r2SCAN+rVV10 run on Sn2TiS3Te3 (space group P3m1) (remark: doubtful) finished: D(E) averaged from about 0.2 eV below to about 0.2 eV above EF = 0.307 states/eV per atom
PBEsol+DMFT run on tetragonal NbWGe (space group P4/nmm, No. 129) finished: largest local d moment surviving at long times in the paramagnet = 0.095 μB, largest instantaneous d-shell moment m_inst = 1.734 μB, quasiparticle mass renormalization = 1.063
MACE-MPA-0 (machine-learned potential) run on monoclinic Pd3IrGe4 (space group C2/m, No. 12) finished: VRH shear modulus G = 30.47 GPa, Hill Young's modulus EH = 85.05 GPa, Poisson's ratio (Hill) = 0.396, polycrystalline P-wave velocity = 4.188 km/s, transverse acoustic velocity vT in polycrystalline form = 1.741 km/s, Debye temperature ΘD from the average sound velocity = 230.1 K
r²SCAN run on monoclinic Rb3SiTe3 (space group C2/m, No. 12), constrained to the K3SiTe3 lattice finished: computed smallest valence-to-conduction band gap at the same k-point = 2.463 eV
GGA-PBEsol run on Sr4Ti3O10 (space group I4/mmm), +1.5% shear strain between [110] and [001] finished: computed band-gap energy = 1.82 eV [measured: Sr4Ti3O10 (I4/mmm): band gap = 3.39 eV (film, 49.3 nm, in the basal plane, ellipsometry and reflectivity)]
r²SCAN run on Sr2ScNbO6 (space group C2/m) (remark: doubtful) finished: me* = 0.75 m_e
rVV10 run on triclinic C3H5N9 (space group P-1, No. 2) finished: V/N = 9.7 Å³/atom [measured: volume = 9.92 Å³/atom (150 K, diffraction)]
GGA-PBEsol run on Co5Ni3Ag2 (space group Amm2) finished: D(E) averaged from about 0.2 eV below to about 0.2 eV above EF = 1.161 states/eV per atom, spin polarization near the Fermi level = -73.21 %, max. atomic spin moment ms = 1.767 μB
PET-MAD-S 1.6+D3(BJ) (machine-learned potential) run on monoclinic Hg3SeTe2 (space group Cc, No. 9) finished: heat of formation = -0.20 eV per atom
GGA-PBEsol run on orthorhombic Ga2AlAs3 (space group F222, No. 22), constrained to the Ga2AlSb3 lattice finished: mean NN distance = 2.741 Å, ⟨dNN⟩ (As site, 6-fold coordination) = 2.917 Å
HSE06+BSE run on triclinic C4H5IN2O (space group P-1, No. 2), P = 4 GPa finished: binding energy of the lowest Q = 0 exciton = 1.147 eV, n_BSE(589 nm) = 2.055
GGA-PBEsol run on monoclinic MgZnO2 (space group Cm, No. 8) finished: V/N = 11.9 Å³/atom